compound; symmetry; case; method; remark; result; experimental value
In4GeO8; C2/m; -; DFT (LDA); -; mean electron mass 0.20 m_e; -
Pb₂ZrTiO₆; #25; +1.6% biaxial strain parallel to (001); DFT-PBEsol; -; "energy relative to the unstrained cell 4.018 meV/atom; mean in-plane stress, positive in tension 3.215 GPa"; -
NbWS₄; #8; -1% biaxial strain parallel to (100); r2SCAN+D3(BJ); -; "density of states within about 0.2 eV of the Fermi level 0.413 states/eV per atom; energy relative to the unstrained cell 3.569 meV/atom; mean in-plane stress, positive in tension -2.914 GPa"; -
Li₆Fe₂Zn₅; #217; -; DFT-PBE; -; energy of formation -0.08 eV/atom; -
Ge₃Sn₃N₈; #146; -; DFT-PBE; -; volume 13.5 Å³/atom; -
NaAg2FeO3; P42/mnm; -; PBE+U; -; largest spin moment on one atom 3.080 μB; -
rock salt LaAs; #225; -2% biaxial strain parallel to (001); DFT-r2SCAN; doubtful; density of states within about 0.2 eV of the Fermi level 0.044 states/eV per atom; -
NiSe; -; isolated sheet, isotropic in-plane strain of +1%; DFT (LDA); -; "density of states within about 0.2 eV of the Fermi level 1.782 states/eV per atom; energy relative to the unstrained cell 1.574 meV/atom; mean in-plane stress, positive in tension 0.334 N/m"; -
cubic SrTiO₃; -; +3% [001] uniaxial strain; r2SCAN+D3(BJ); -; "energy relative to the unstrained cell 9.369 meV/atom; uniaxial stress, positive in tension 8.139 GPa"; -
LiCaPb2; F-43m; -; MACE-MPA-0 (machine-learned potential); -; lowest optical phonon at the zone centre (negative if imaginary) 60.31 cm⁻¹; -
WS₂; -; isolated sheet; GLLB-SC; -; computed band gap 2.42 eV; -
La₂Mn₂O₃Se₂; #139; spin-polarized, FM; DFT-PBE; -; volume 18.3 Å³/atom; -
Ga₅AlN₆; #156; -; PET-MAD-S 1.6 (machine-learned potential); -; volume 11.2 Å³/atom; -
Ge₄SSeTe₂; #12; -; DFT-PBE; doubtful: the gap is so narrow that the bands may be inverted; hole mass (harmonic mean over directions) 0.045 m_e; -
beta-tin Si; #141; +1% biaxial strain parallel to (001); GFN1-xTB (tight binding); -; lowest optical phonon at the zone centre (negative if imaginary) 127.3 cm⁻¹; -
GaAlO₃; #8; +0.5% biaxial strain parallel to (001); PBE+D3(BJ); -; hole mass (harmonic mean over directions) 4.170 m_e; -
AlB₂; #191; -; PET-OMat-S (machine-learned potential); -; volume 8.6 Å³/atom; -
GeS; -; isolated sheet, uniaxially strained in-plane by +0.8%, normal to a shortest lattice vector; DFT (LDA); -; computed band gap 1.22 eV; -
CuIn₂; #65; -; DFT (LDA); -; density of states within about 0.2 eV of the Fermi level 0.335 states/eV per atom; -
ScGaO3; R32; -2.4% biaxial strain in the (0001) plane; SevenNet-l3i5 (machine-learned potential); without LO-TO splitting; top optical phonon 659 cm-1; -
L12 Pt3Ga; Pm-3m; -; RPBE+SOC; -; "density of states within about 0.2 eV of the Fermi level 0.627 states/eV per atom; mean Fermi velocity 3.269 10⁵ m/s"; -
SbB₃O₆; #5; -; SevenNet-l3i5 (machine-learned potential); -; volume 11.8 Å³/atom; -
BiNbO₄; #119; -; SevenNet-l3i5 (machine-learned potential); -; lowest optical phonon at the zone centre (negative if imaginary) -174.3 cm⁻¹; -
Au₄GaPb; #146; -; DFT-PBEsol; -; "density 15.13 g/cm³; mean distance to the nearest neighbour 2.777 Å; lattice constant a 5.459 Å; lattice constant c 13.58 Å; mean distance from the Pb site to its 12 nearest neighbours 3.149 Å"; -
rock salt ScN; #225; -; DFT (LDA); -; volume 10.9 Å³/atom; volume = 10.94 Å³/atom (diffraction)
TlGa2Sb3; I-4m2; -; PET-OMat-S (machine-learned potential); -; energy of formation -0.03 eV/atom; -
defect chalcopyrite CdIn2Te4; I-4; +1.6% uniaxial strain along [001]; DFT (LDA); -; volume 33.0 Å³/atom; unstrained CdIn2Te4 (I-4): volume = 34.10 Å³/atom (diffraction)
Pd2NiAg2Cu7; Pmm2; -; MACE-MPA-0 (machine-learned potential); -; energy of formation 0.00 eV/atom; -
YAlO₃; #155; -1.2% [11̄00] uniaxial strain; MACE-MPA-0 (machine-learned potential); -; lowest optical phonon at the zone centre (negative if imaginary) 130.2 cm⁻¹; -
L10 AuPd; #123; -; MACE-MPA-0 (machine-learned potential); -; "shear modulus (Hill average) 37.55 GPa; Young's modulus (Hill average) 103.4 GPa; elastic constant C11 176.2 GPa; elastic constant C12 102.1 GPa; elastic constant C13 135.2 GPa; elastic constant C33 165.3 GPa"; -
PtNi5Al2; R-3m; -; DFT-PBE; -; "density 9.288 g/cm³; mean distance to the nearest neighbour 2.440 Å; lattice constant a 4.081 Å; lattice constant c 20.17 Å; mean distance from the Ni site to its first shell of neighbours 2.575 Å"; -
Ca₃Ag₃As₂P; #143; -; PET-OMat-S+D3(BJ) (machine-learned potential); -; energy of formation -0.81 eV/atom; -